DFT results

Co2LaB2 (I4/mmm) by revTPSS => crystallographic density Dx 7.18 g/cc, density of states at the Fermi energy 0.43 per eV per atom
SnIn2CdP4 (P-42m) by HSE06 => calculated smallest direct band-gap energy Eg,dir 1.02 eV
Bi3La19Ba5S29 (P1) by r2SCAN => net spin moment 0.00 Bohr magnetons per atom
MoWV4Sn2Sr2O22 (P1) by r2SCAN => atomic volume 14.7 Å3/atom
ScSiTe3 (R-3), wavelength: 500 by HSE06 with independent particles => HSE06 high-frequency dielectric constant in the independent-particle approximation 9.57
(150) Sn4Ba surface (Cmcm) by r2SCAN => γ_surf 0.36 J/m^2
InCd (R-3m) by r²SCAN+rVV10 => calculated band gap 0.00 eV
Mn2Ti Laves phase by r2SCAN => atomic volume 14.2 Å3/atom; vs experiment: volume 13.38 Å³/atom (diffraction)
ordered Hg0.5Zn0.5Te (I-42d) by AMSET without the carriers' screening of phonons (r²SCAN's bands fitted to HSE06's, with spin-orbit coupling) => μp at 600 K from AMSET 28 cm² V⁻¹ s⁻¹, p-type PF_max (AMSET, 600 K) 12.1 μW/(cm K²), AMSET thermopower at 600 K for 10¹⁹ cm⁻³ hole doping 355 μV K⁻¹, peak p-type ZT at 600 K with an assumed lattice thermal conductivity 0.50, second-best-axis μp at 600 K computed with AMSET 27 cm² V⁻¹ s⁻¹, 1/τ_POP (holes, pure crystal, 600 K) 118.5 per ps
Tl2InAlTe4 (P4/nbm) by HSE06 => calculated band gap 1.07 eV
Ga2CoCu5S8 (I-4m2) by r2SCAN => heat of formation -0.54 eV atom⁻¹
CrTm2SbO7 (Imma), temperature: 300 by r²SCAN+U (remark: without scattering by spins) => largest eigenvalue of κ_lat (r2SCAN+U, phonon BTE, T = 300 K) 2.71 W m-1 K-1, average lattice thermal conductivity of the isotopically pure crystal at 300 K (BTE, r2SCAN+U) 2.37 W m-1 K-1, κL along a at 300 K (BTE, r2SCAN+U) 2.71 W m-1 K-1, lattice thermal conductivity along the b axis at 300 K (BTE, r2SCAN+U) 2.12 W m-1 K-1, κL along c at 300 K (r2SCAN+U, phonon BTE) 2.28 W m-1 K-1